VAu$_{5}$ [No. 10], +1.5% biaxial strain in the (001) plane
functional: r2SCAN
net magnetic moment μ: 0.00 Bohr magnetons per atom

FeMo$_{3}$Al$_{2}$ [No. 156]
functional: LAK
remark: not the ground state; doubtful
net magnetic moment μ: 0.35 Bohr magnetons per atom

Ba$_{2}$TiMnO$_{6}$ [No. 225]
functional: r2SCAN
remark: not the ground state
net magnetic moment μ: 0.30 Bohr magnetons per atom

MnCoTe [F-43m], +3% uniaxial strain along [111], other dimensions held
functional: PBEsol
net magnetic moment μ: 1.33 Bohr magnetons per atom

InGaAlVAs4 [Pm]
functional: LMBJ
net magnetic moment μ: 0.25 Bohr magnetons per atom

Nb$_{5}$Fe [No. 123], +1.6% biaxial strain in the (001) plane
functional: LDA
net magnetic moment μ: 0.06 Bohr magnetons per atom

FeC$_{2}$N$_{2}$S$_{2}$ [No. 2]
functional: Hartree-Fock
net magnetic moment μ: 0.00 Bohr magnetons per atom

GdCuO$_{2}$ [No. 194], -3% biaxial strain in the (0001) plane, other dimensions held
functional: LDA+U
net magnetic moment μ: 1.75 Bohr magnetons per atom

Mn4Pt3Ni [P4/mmm]
functional: PBEsol
net magnetic moment μ: 2.15 Bohr magnetons per atom

HfCo2Ga [Fm-3m]
functional: WC
net magnetic moment μ: 0.25 Bohr magnetons per atom
measured: saturation moment per atom 0.15 μB

wolframite-type NiWO$_{4}$, +1.5% biaxial strain in the (100) plane
functional: PBEsol
remark: not the ground state
net magnetic moment μ: 0.33 Bohr magnetons per atom

LaCo$_{2}$Si$_{2}$ [No. 139], on the lattice of LaOs2Si2
functional: PBEsol+SOC
net magnetic moment μ: 0.26 Bohr magnetons per atom